First-principles data

RuGa2Al (space group P42/mnm) / r2SCAN meta-GGA / atomic volume: 17.4 Å3/atom
LiZr2RhIrCuSn2 (space group R3m), temperature: 600, bands: hse06, carriers: holes, doping: 19 / AMSET without the carriers' screening of phonons (r2SCAN's bands fitted to HSE06's, with spin-orbit coupling) / hole mobility at 600 K (AMSET): 17 cm² V⁻¹ s⁻¹ / AMSET hole mobility along the second-best axis at 600 K: 18 cm² V⁻¹ s⁻¹ / polar optical phonon (POP) fraction of intrinsic hole scattering at 600 K: 92 % / inverse hole lifetime due to polar phonons in the impurity-free crystal at 600 K: 95.6 per ps / μp from AMSET at 600 K and 10¹⁹ holes/cm³: 16 cm² V⁻¹ s⁻¹ / AMSET electrical conductivity at 600 K for a hole concentration of 10¹⁹ cm⁻³: 25 S/cm
Mn4FeGe3(10-12) slab (space group P-31m) / r2SCAN meta-GGA / surface energy γ: 1.28 J/m2
ordered Hg0.5Cd0.5Sb (space group P212121) / r2SCAN+rVV10 / bulk modulus B: 45 GPa
MnGaO3 (space group Pmma) / HSE06 hybrid DFT / ΔHf: -1.93 eV per atom
LiO (space group C2/m) / HSE06 hybrid DFT / theoretical band gap: 1.12 eV [experiment: LiO (P63/mmc): optical gap = 3.0 eV (powder, 295 K, UV/Vis diffuse reflectance)]
SrAl2O(BO3)2 (space group P-6) / HSE06 hybrid DFT / theoretical Eg^dir: 6.50 eV
MgBe2N2 (space group P-3m1) / DD-RSH-CAM / theoretical DD-RSH-CAM direct–fundamental gap difference Eg,dir − Eg: 1.05 eV
Na2PtIn (space group F-43m) / r2SCAN meta-GGA / shear modulus: 17 GPa / modulus of elasticity: 45 GPa
La3AuIn2 (space group P-3m1) / r2SCAN meta-GGA / atomic volume: 29.7 Å3/atom
manganese(II) metavanadate (MnV2O6) (space group C2/m) / r2SCAN+U / density: 3.57 g/cc / energy relative to the most stable decomposition products: -13 meV atom⁻¹
HfTi2TaN4 (space group P63/mmc) / r2SCAN meta-GGA / bulk modulus B: 299 GPa
Be10O7N2 (space group P3m1) / DD-RSH-CAM / theoretical band gap: 7.07 eV
Y2MgCS2 (space group P-3m1), (01-13) surface / r2SCAN meta-GGA / surface energy γ: 0.92 J/m2
Mg2HfZr3N6 (space group C2/m) / DFT (PBEsol) / net magnetization: 0.00 μB per atom
Pr2Co3Al9 (space group Cmcm) / r2SCAN meta-GGA (remark: 4f levels left out) / theoretical band gap: 0.00 eV
Ag8BrCl (space group Amm2) / r2SCAN meta-GGA / theoretical band gap: 0.00 eV
LaScPd2Bi2 (space group R3m) / DFT (PBEsol) / shear modulus: 37 GPa / modulus of elasticity: 96 GPa
Li2Pd5In2(110) slab (space group P4/mmm) / r2SCAN meta-GGA / work function φ: 4.18 eV
Ba4PtTe (space group R-3m) / linear response in r2SCAN / electron-phonon mass enhancement parameter λ at the r2SCAN level: 0.16
sodium azide (NaN3) (space group Pa-3) / r2SCAN meta-GGA / absolute ratio of negative- to positive-Grüneisen mode contributions to thermal expansion at 300 K, calculated with r²SCAN: 0.00 % / Eα² at 300 K (Young's modulus E, mean linear CTE α from r2SCAN): 55.6 J/(m³ K²)
ordered PtHg0.25Zn0.75 (space group Pmmm) / r2SCAN meta-GGA / atomic volume: 15.1 Å3/atom
HoScHg (space group Pnma), (201) surface / r2SCAN meta-GGA / surface energy γ: 1.34 J/m2
Cu2In3Sn (space group P4/nmm) / r2SCAN meta-GGA / net magnetization: 0.00 μB per atom
LiCu2TaS4 (space group P-42m) / HSE06 hybrid DFT / atomic volume: 23.7 Å3/atom
In5Ta5O4(CN2)F20 (space group P4/nmm), gap: HSE06, wavelength: 589, thickness: 500 / r2SCAN with independent particles and HSE06's gap, at long wavelengths / static refractive index in the independent-particle approximation: 1.71 / static birefringence Δn (IPA): 0.301
LiAlGe3 (space group Pnma) / HSE06+D3 / density: 4.32 g/cc
TiNb3O6 (space group R-3), temperature: 300 / r2SCAN meta-GGA / largest eigenvalue of κ_lat (r2SCAN, phonon BTE, T = 300 K): 13.49 W m⁻¹ K⁻¹ / isotropic average of the lattice thermal conductivity tensor at 300 K without isotopic disorder (phonon Boltzmann equation, r2SCAN meta-GGA): 12.13 W m⁻¹ K⁻¹ / Γ_4ph/Γ_total of heat-carrying phonons at 300 K (r2SCAN, BTE): 2.6 % / thermal-conductivity-weighted median phonon mean free path at 300 K from r2SCAN BTE calculations: 105.0 nm / κ_lat along the a axis at 300 K from the phonon Boltzmann equation in r2SCAN: 11.42 W m⁻¹ K⁻¹ / b-axis κl at T = 300 K obtained by solving the BTE with the r²SCAN functional: 11.42 W m⁻¹ K⁻¹
LuSe2S (space group Cmcm) / r2SCAN+rVV10 / density: 7.20 g/cc / energy relative to the most stable decomposition products: 24 meV atom⁻¹ / cohesive energy: 4.65 eV per atom / Fermi-level density of states: 0.14 per eV per atom
tungsten(IV) selenide (WSe2) (space group C2/m) / r2SCAN+rVV10 / net magnetization: 0.00 μB per atom
BiMgCdAlTe2 (space group Imm2) / r2SCAN+rVV10 / net magnetization: 0.00 μB per atom
Cu3Au3Nb2Te8 (space group R3m) / HSE06 hybrid DFT / theoretical band gap: 1.51 eV